## ZnSnN2 (11-20) surface (P-6m2), thickness t = 3.6 Å
GGA-PBEsol results
work function: 4.53 eV
measured: ZnSnN2 (Pna21): work function 4.04 eV (film, (001) face, UPS)

## Co2Pd (11-20) surface (P-3m1), thickness t = 3.9 Å
GGA-PBE results
work function: 4.53 eV

## AgCuAl, (100)-cut slab, approximately 8 Å thick, with Ni on the outermost Ag sites
r²SCAN results
work function: 4.34 eV

## AuSn3 (1 1 0) surface (P4/mmm), thickness t = 6.3 Å
GGA-PBEsol results
work function: 4.19 eV

## CoB (0 1 0) surface (Pnma), thickness t = 7.6 Å
GGA-PBEsol results
work function: 5.45 eV

## NiSi (Pmmn), (001) surface, 18.7 Å film
LDA results
work function: 4.75 eV
measured: NiSi (Pnma): work function 4.7 eV

## CdNi3O4, atomically thin sheet
GGA-PBE results
work function: 4.49 eV

## NbW3 (0 1 0) surface (Cmmm), thickness t = 4.5 Å
GGA-PBE results
work function: 4.70 eV

## PtNiGeSi (0 1 0) surface (Pmc2_1), thickness t = 11.8 Å
GGA-PBEsol results
work function: 4.74 eV

## delta′-Ti2N (0 0 1) surface (I4_1/amd), thickness t = 11.0 Å
LDA results
work function: 3.40 eV

## Ag, (0001)-cut slab, approximately 12 Å thick, with Au on the outermost Ag sites
GGA-PBEsol results
work function: 5.12 eV

## S (0 0 1) surface (Pm-3m), thickness t = 5.1 Å
GGA-PBE results
work function: 5.60 eV
measured: S (Fddd): work function 5.4 eV

## rock-salt InP (Fm-3m), (001) surface, 13.7 Å film
RPBE results
work function: 4.52 eV
measured: InP (zincblende, F-43m): work function 4.65 eV

## HfTaS2Te2, neutral hafnium vacancy in a sheet, 36 atoms per supercell
GGA-PBEsol results
work function: 4.89 eV

## PdNiSi (P-62m), (10-10) surface, 15.9 Å film
GGA-PBE results
work function: 4.71 eV

## Fe2PCl (P4mm), atomically thin sheet, layer number N = 1
rev-vdW-DF2 results
remark: doubtful
work function: 5.68 eV

## PdAg2 (1 0 0) surface (C2/m), thickness t = 8.5 Å
GGA-PBE results
work function: 4.44 eV

## AlGaMgS4 (R3m), sheet, 1 layer
PBE+D3(BJ) results
remark: doubtful
work function: 7.15 eV

## WMo2 (0 1 0) surface (Cmmm), thickness t = 13.2 Å
r2SCAN+rVV10 results
work function: 4.86 eV

## W2MoSi6 (0 0 1) surface (C222), thickness t = 13.3 Å
GGA-PBE results
work function: 4.27 eV

## CoCuSi2 (0 1 0) surface (Pmn2_1), thickness t = 10.3 Å
GGA-PBEsol results
work function: 4.78 eV

## CeSn3, (111) film, about 8 Å thick, with La for the outermost Ce
GGA-PBE results
work function: 3.77 eV

## CaGeSi (11-20) surface (R3m), thickness t = 7.8 Å
PBE+D3(BJ) results
work function: 3.21 eV

## MoSe2, molybdenum-site tantalum in a sheet, biaxially strained in plane by +0.5%, doped at 1 in 12
GGA-PBE results
work function: 5.31 eV